Simulation summary

YbTlBr3 (space group Pm-3m) | HSE (remark: 4f levels left out) | calculated smallest direct gap 4.780 eV | shear modulus (Hill average) 11.34 GPa | Young's modulus (Hill average) 29.34 GPa | elastic constant C11 54.60 GPa | elastic constant C12 8.25 GPa | elastic constant C44 6.72 GPa
GaK3P2 (space group C2/c) | LMBJ | calculated smallest direct gap 2.905 eV
Zr4Sr3BaO12 (space group Amm2) | optB86b-vdW | calculated smallest direct gap 3.563 eV
CdTl2SiS4 (space group I-42m) | HSE | calculated smallest direct gap 1.747 eV | hole mass (harmonic mean over directions) 0.731 m_e
NbCuO3 (space group P21/c) | MS2 | calculated smallest direct gap 0.863 eV [experiment: NbCuO3 (C2/m): smallest direct gap = 2.09 eV (powder, diffuse reflectance)]
In3Al2Sb2As3 (space group Imm2) | AM05 (remark: doubtful: the gap is so narrow that the bands may be crossed or inverted) | calculated smallest direct gap 0.029 eV
scheelite-type PbWO4 (space group I41/a), +1% uniaxial strain along [001] | HSEsol | calculated smallest direct gap 4.574 eV [experiment: unstrained PbWO4 (scheelite, I41/a): band gap = 3.9 eV]
Hg4ZnSeTe4 (space group Cm), on the lattice of Cd4ZnSeTe4 | HSE | calculated smallest direct gap 0.297 eV